First-principles data

ZrTiB (space group Cm, No. 8) by r2SCAN meta-GGA → S-wave velocity of the polycrystalline material 3.795 km s⁻¹, Debye temperature from elastic constants 508.2 K
La5Ir2Sn (space group Fmmm, No. 69), V_{La}^× (3-fold site), relative to the pure elements, supercell of 32 atoms by r2SCAN meta-GGA → ΔEf 1.55 eV
MoCr8, (101) surface slab, ≈8-Å-thick layer, film plane {310} in the underlying cubic frame by HSE06 hybrid DFT → work function 4.10 eV
HfCo6Si6 (space group P6/mmm, No. 191) by HSE06 hybrid DFT (remark: doubtful: it includes the strain energy of another functional's geometry) → formation energy from the elements -0.34 eV per atom
NaH2I (space group P2_1/m, No. 11), two-dimensional structure, 3L by rev-vdW-DF2 → E_vac − E_CBM 1.65 eV
(1 1 0)-oriented Mn2NiAl3 surface (space group P4/mmm, No. 123), slab thickness = 5.9 Å by r2SCAN meta-GGA → specific surface energy 1.73 J m-2
(1 1 0)-oriented Fe3Co2Pd surface (space group P4/mmm, No. 123), slab thickness = 7.7 Å by HSE06 hybrid DFT (remark: doubtful: it includes the strain energy of another functional's geometry) → specific surface energy 2.03 J m-2
Ba2In2O5 (barium indate) (space group Pmm2, No. 25), V_{Ba}^×, 36-atom supercell by HSE12s (remark: doubtful: the moment doesn't fit the electron count, so bands are partly filled on this k-mesh) → calculated widest DOS gap near the Fermi level EF 1.433 eV, calculated highest occupied to lowest unoccupied eigenvalue gap 0.000 eV, net spin magnetic moment per cell 1.5 μ_B, largest atomic spin magnetic moment 0.827 μ_B; vs experiment: Ba2In2O5 (Ima2): optical gap 2.94 eV (at an unstated temperature, by diffuse reflectance spectroscopy, on a polycrystal)
Sc2Si3 (space group Fdd2, No. 43), Zr_{Sc}, site fraction 1/12 by r2SCAN meta-GGA → mean density of states in a window of roughly ±0.4 eV centred on EF 0.345 states/eV per atom
HfTi3S2Se4Te2 (space group Cm) by rev-vdW-DF2 → formation energy from the elements -1.15 eV per atom
Cr2GaC MAX phase (space group P63/mmc), Be substituting for Cr, 1 in 16 by r2SCAN meta-GGA (remark: doubtful) → lattice parameter a 2.875 Å, c-axis length 12.60 Å, average bond length at the dopant site (3 nearest neighbors) 1.838 Å, ΔV_atom/V_atom 3.604 %
(11-20)-oriented WCo surface (space group R-3m, No. 166), slab thickness = 4.0 Å by r2SCAN meta-GGA → net magnetization 0.78 Bohr magnetons per atom
Sc2Pd3Al (space group P-3m1, No. 164), Sc_{Pd}^× (next to 3 Al, 6 Pd and 5 Sc), 48-atom supercell by DFT (PBEsol) → mean density of states in a window of roughly ±0.4 eV centred on EF 0.625 states/eV per atom
(11-20)-oriented ScAgSn surface (space group P-6m2, No. 187), slab thickness = 11.7 Å by WC → mean density of states in a window of roughly ±0.2 eV centred on EF 0.798 states/eV per atom
(1 1 0)-oriented Ba2Zr3O8 surface (space group C2/m, No. 12), slab thickness = 5.7 Å by DFT (PBEsol) → calculated E_gap 3.46 eV
(1 1 0)-oriented Hf3CuC surface (space group Cmcm, No. 63), slab thickness = 12.6 Å by BEEF-vdW → work function 3.37 eV
(0 1 0)-oriented Pd2Cu3Ga8 surface (space group Cmmm, No. 65), slab thickness = 6.1 Å by r2SCAN+SOC (remark: doubtful: it includes the strain energy of another functional's geometry) → specific surface energy 1.24 J m-2
(11-20)-oriented BaMgCu2 surface (space group R-3m, No. 166), slab thickness = 9.0 Å by HSE06 hybrid DFT → mean density of states in a window of roughly ±0.2 eV centred on EF 0.458 states/eV per atom
Ta4Nb4CN3 (space group P3m1, No. 156) by r2SCAN meta-GGA → lattice parameter a 3.113 Å, c-axis length 19.50 Å
(1 0 0)-oriented V5Ir surface (space group Cmmm, No. 65), slab thickness = 6.4 Å by r2SCAN meta-GGA → work function 4.89 eV
padmaite (PdBiSe), (0 0 1) surface plane, slab thickness = 6.4 Å by r2SCAN+SOC → E_vac − E_CBM 4.48 eV
InGa6AlN8 (space group F-43m) by RS-DDH → calculated widest DOS gap near the Fermi level EF 2.784 eV, calculated highest occupied to lowest unoccupied eigenvalue gap 2.784 eV
(0 1 0)-oriented Ta3Al surface (space group Cmcm, No. 63), slab thickness = 9.5 Å by r2SCAN meta-GGA → mean density of states in a window of roughly ±0.2 eV centred on EF 0.811 states/eV per atom
Mg2CdZnS4 (space group P3m1), Hg substituting for Cd (site 2 of 2), 1 in 6 by DSH → calculated widest DOS gap near the Fermi level EF 3.414 eV, calculated highest occupied to lowest unoccupied eigenvalue gap 3.414 eV
(1 1 0)-oriented ordered In0.2Ga0.4Al0.4N surface (space group I4mm, No. 107), slab thickness = 4.3 Å by HSE06 hybrid DFT → valence band maximum below the vacuum level 4.80 eV
BaYB12 (space group P4/mmm, No. 123), O_{B} (site 1 of 3), site fraction 1/24 by HSE06 hybrid DFT → substitution energy 0.05 eV
Mo2Ru3Ni (space group P-6m2, No. 187) by DFT (PBEsol) → mean density of states in a window of roughly ±0.4 eV centred on EF 1.164 states/eV per atom, spin polarization near the Fermi level -2.66 %, largest atomic spin magnetic moment 0.133 μ_B
V8Zn (space group I4/mmm, No. 139), Cr_{V} (next to 12 V and 2 Zn), site fraction 1/24 by HSE06 hybrid DFT (remark: doubtful: the cells may differ in a second way, such as a distortion that only some of them made, so their differences needn't come from the stated change) → mean density of states in a window of roughly ±0.4 eV centred on EF 0.769 states/eV per atom
Ca2TiO4 (space group Fddd, No. 70), V_{O}^×, relative to the pure elements, supercell of 28 atoms by r2SCAN meta-GGA → ΔEf 6.30 eV
CaF2 (calcium fluoride) (space group Fm-3m, No. 225), (3 1 1) surface plane, slab thickness = 6.5 Å by HSE06 hybrid DFT → E_vac − E_CBM 1.52 eV
Sr4Mg3Zn2 (space group C2/m), (110) surface, 4.3 Å film by r2SCAN meta-GGA → specific surface energy 0.60 J m-2
Hf3Zr2V3N8 (space group R3m) by r2SCAN meta-GGA (remark: doubtful: it includes the strain energy of another functional's geometry) → formation energy from the elements -1.64 eV per atom